Crystal; Symmetry; System; Method; Remark; Result; experiment
Nb2CN; P-3m1; +1% biaxial strain in the (0001) plane; DFT (PBEsol); -; "density of states within about 0.2 eV of the Fermi energy 0.443 states/eV per atom; strain energy E_s 4.115 meV/atom; average in-plane stress (tensile positive) 6.373 GPa"; -
MgRuSn4; I4/mcm, no. 140; -2.4% biaxial strain in the (001) plane; r2SCAN meta-GGA; -; computed bandgap energy 0.0 eV; -
Ca3SbPO8; R3m, no. 160; -; DFT (PBE); doubtful; harmonic mean of the directional hole effective masses 3.284 m₀; -
Rb3CrSi2O7; C2/c, no. 15; -; r2SCAN meta-GGA; -; magnetic moment per atom 0.2 μB per atom; -
InAlTe3; P63/mmc; -; DFT (PBEsol); -; "elastic stiffness c11 53.51 GPa; elastic stiffness c12 54.72 GPa; elastic stiffness c13 26.48 GPa; elastic stiffness c33 95.40 GPa; elastic stiffness c44 18.29 GPa"; -
Cd3Zn2S3Se2; R3m, no. 160; -1.5% uniaxial strain along [1-100]; PET-OMAD-S (machine-learned potential); -; mean atomic volume 24 Å³ per atom; -
InAlP2; P-4m2, no. 115; -; HSE06 hybrid DFT; -; computed smallest valence-to-conduction band gap at the same k-point 2.541 eV; In0.5Al0.5P (zincblende random alloy, F-43m): smallest direct gap 2.6 eV (film, low-temperature optical absorption)
SiC; Pnnm, no. 58; -; SevenNet-l3i5 (machine-learned potential); without LO-TO splitting; maximum zone-center phonon frequency (no LO-TO splitting) 821 1/cm; SiC (3-layer polytype, F-43m): highest zone-centre phonon 795 cm⁻¹ (Raman)
Cs2AuInI6; P4/mmm; -; DFT-LDA; doubtful: it includes the strain energy of another functional's geometry; formation energy -1.1 eV atom⁻¹; -
ZrTi4N5; I4/m, no. 87; +2.4% uniaxial strain along [100]; GFN1-xTB (tight binding); -; "strain energy E_s 5.058 meV/atom; applied uniaxial stress (σ > 0 for tension) 6.658 GPa"; -
TiCo2NiSi2; Pmc2_1, no. 26; -; DFT (PBEsol); -; mean atomic volume 11 Å³ per atom; -
smithsonite (ZnCO3); R-3c; -; DFT (PBEsol); -; "unit-cell parameter a 4.665 Å; lattice parameter c 14.88 Å; ρ 4.455 g/cm³; mean nearest-neighbor separation 1.456 Å; minimum first-shell coordination distance d_min of Zn 2.105 Å; longest Zn–neighbour distance in the first coordination sphere 2.105 Å"; a = 4.66, c = 14.99 Å (smithsonite), density 4.4 g/cm³ (smithsonite)
TiMoSi2; Pmm2, no. 25; -; MACE-MPA-0 (machine-learned potential); "doubtful: it relaxed to a cell whose proportions differ from the given one's by over 8%; without LO-TO splitting"; maximum zone-center phonon frequency (no LO-TO splitting) 321 1/cm; -
Fe7Co5Ni2; P2/m, no. 10; +2% biaxial strain in the (001) plane, other dimensions held; DFT (PBEsol); -; magnetic moment per atom 2.1 μB per atom; -
In2Cu; I4/mmm; -; PET-OMAD-S (machine-learned potential); -; mean atomic volume 20 Å³ per atom; -
Ca2LaMn3O7; Pmmm, no. 47; -; PBE+U; -; formation energy -2.6 eV atom⁻¹; -